Calculated properties

* 2H-WS2 [P63/mmc]: vdW-DF-cx bulk modulus 63 GPa [experimental value: bulk modulus = 61 GPa]
* orthorhombic VTi₃Si₄ [Pmmm], +1.2% uniaxial strain along [100]: PET-OMat-S (machine-learned potential) energy relative to the unstrained cell 1.009 meV/atom, uniaxial stress, positive in tension 1.776 GPa
* manganese aluminum boride MAB phase, -0.8% uniaxial strain along [100]: DFT (PBE) lattice constant a 2.868 Å, lattice constant b 11.12 Å, lattice constant c 2.835 Å, density 5.818 g/cm³, mean distance to the nearest neighbour 2.003 Å, shortest distance from B to its first shell of neighbours 1.740 Å [experimental value: Mn2AlB2 (Cmmm): a = 2.922, b = 11.072, c = 2.897 Å (powder XRD, on the paper's own axes)]
* hexagonal ordered Mg₀.₅Zn₀.₅ [P6₃/mmc], +1.2% uniaxial strain along [0001]: DFT (PBE) mean transverse strain -0.350 %
* Ir2PtPdSi4 [Pm]: LAK density of states within about 0.2 eV of the Fermi level 0.158 states/eV per atom
* tetragonal ordered Sc₀.₅Ga₀.₅N [P4/mmm]: DFT (PBEsol) shear modulus (Hill average) 142.5 GPa, Young's modulus (Hill average) 348.1 GPa, elastic constant C11 430.7 GPa, elastic constant C12 69.14 GPa, elastic constant C13 132.7 GPa, elastic constant C33 342.6 GPa
* zinc blende indium arsenide, -1% uniaxial strain along [111]: r2SCAN meta-GGA (remark: doubtful: so small a gap may close between the k-points) calculated band gap 0.07 eV [experimental value: unstrained InAs (F-43m): band gap = 0.35 eV (bulk)]
* tetragonal hafnia: vdW-DF-cx shear modulus (Hill average) 91.25 GPa, Young's modulus (Hill average) 240.4 GPa, elastic constant C11 404.6 GPa, elastic constant C12 241.9 GPa, elastic constant C13 87.65 GPa [experimental value: HfO2 (P21/c): shear modulus = 109.2 GPa (powder, sonic resonance at room temperature); HfO2 (monoclinic, P21/c): Young's modulus = 240 GPa (298 K)]
* Ta2Nb2CN3 [Cm], +3% uniaxial strain along [100]: DFT (PBE) density of states within about 0.2 eV of the Fermi level 0.354 states/eV per atom, energy relative to the unstrained cell 8.668 meV/atom, uniaxial stress, positive in tension 8.232 GPa
* trigonal Ga₃ScO₆ [P3̄m1]: DFT (PBEsol) (remark: doubtful) hole mass (harmonic mean over directions) 0.672 m_e
* orthorhombic Sr₃As₄ [Fdd2]: DFT (PBEsol) volume 27.8 Å³ per atom [experimental value: volume = 28.30 Å³/atom (diffraction)]
* orthorhombic ordered Ge₀.₅Si₀.₅O₂ [Cmmm]: revPBE lowest optical phonon at the zone centre (negative if imaginary) 156.3 cm⁻¹
* orthorhombic OsTeSe [Pmn2₁], on the lattice of FeTeSe: DFT (PBEsol) bulk modulus 255 GPa
* monoclinic MnCrPGe [Cm], -1% uniaxial strain along [100]: DFT (PBEsol) (remark: doubtful) longest distance from Mn to its first shell of neighbours 2.483 Å, mean transverse strain 0.237 %
* tetragonal SnSi₂CO₈ [P4̄m2]: HSE03 calculated smallest direct gap 4.792 eV
* hexagonal ordered Na₀.₅Li₀.₅Se [P6₃/mmc]: DFT (PBEsol) volume 22.3 Å³ per atom
* rhombohedral AlZn₂Li₂Sb [R3m]: MACE-MPA-0 (machine-learned potential) lowest optical phonon at the zone centre (negative if imaginary) -36.60 cm⁻¹
* B-type gadolinia, -3.6% biaxial strain in the (001) plane, other dimensions held: r2SCAN meta-GGA net moment 2.80 μB per atom
* O3-NaScO2 [R-3m], -2.4% uniaxial strain along [0001]: DFT (PBE) lattice constant a 3.194 Å, lattice constant c 16.04 Å, density 3.513 g/cm³, mean distance to the nearest neighbour 2.216 Å, shortest distance from O to its first shell of neighbours 2.147 Å, longest distance from O to its first shell of neighbours 2.147 Å [experimental value: unstrained NaScO2 (R-3m): a = 3.166, c = 16.27 Å (diffraction)]
* h-boron nitride [P6₃/mmc], -3% uniaxial strain along [11-20]: rev-vdW-DF2 mean transverse strain 0.231 %
* NiNaF3 [Pm-3m]: MACE-MPA-0 (machine-learned potential) lowest optical phonon at the zone centre (negative if imaginary) -65.37 cm⁻¹
* Hf2Zr3O10 [I4/mmm], +3.6% biaxial strain in the (001) plane, other dimensions held: DFT (PBEsol) calculated smallest direct gap 2.909 eV
* orthorhombic Co₃Nd₃EuGe₈ [Pmm2]: PBE+U volume 19.8 Å³ per atom
* orthorhombic Si₂CN₄ [Aea2], +2.4% biaxial strain in the (001) plane: GFN1-xTB (tight binding) volume 14.7 Å³ per atom